{"formula": "LuY2Cu", "sg": "P4/mmm", "xc": "TM", "formation energy per atom [eV per atom]": -0.03}
{"formula": "Al2Cr7", "sg": "P-3m1", "xc": "LDA", "calculated band gap [eV]": 0.00}
{"formula": "infinite-layer CuCaO2", "case": "+2% [100] uniaxial strain", "xc": "HSE06", "remark": "without LO-TO splitting", "top zone-centre optical mode [1/cm]": 629, "experiment": "CuCaO2 (infinite-layer, P4/mmm): highest zone-centre phonon 573 cm⁻¹ (film, 300 K, infrared reflectivity)"}
{"formula": "GaZnScSi", "sg": "Pmmm", "xc": "mBEEF", "D(E) averaged from about 0.2 eV below to about 0.2 eV above EF [states/eV per atom]": 0.381, "avg. Fermi velocity vF [10⁵ m/s]": 6.881}
{"formula": "Sc4ZnCd3Sn4", "sg": "Imm2", "xc": "HSEsol", "remark": "doubtful: it relaxed to a cell whose proportions differ from the given one's by over 8%", "D(E) averaged from about 0.4 eV below to about 0.4 eV above EF [states/eV per atom]": 0.323, "ΔE_mix vs. P63/mmc ScZnSn and P63/mmc ScCdSn [meV per atom]": 5.012}
{"formula": "AlIn2Sc3N6", "sg": "Amm2", "xc": "DD-r2SCANH+SOC", "calculated band gap [eV]": 2.05}
{"formula": "HgAu2SiS3Se", "sg": "Cm", "xc": "SevenNet-0 (machine-learned potential)", "remark": "doubtful: it relaxed to a cell whose proportions differ from the given one's by over 8%", "formation energy per atom [eV per atom]": -0.25}
{"formula": "HfPdCuSi2", "sg": "I-4m2", "xc": "HSE06", "c33 [GPa]": 275.3, "c44 [GPa]": 89.86, "ν (Hill average)": 0.308, "aggregate compressional wave velocity VP [km s⁻¹]": 5.426, "transverse sound velocity vt of the polycrystalline aggregate [km s⁻¹]": 2.856, "θD from the mean sound velocity [K]": 386.7}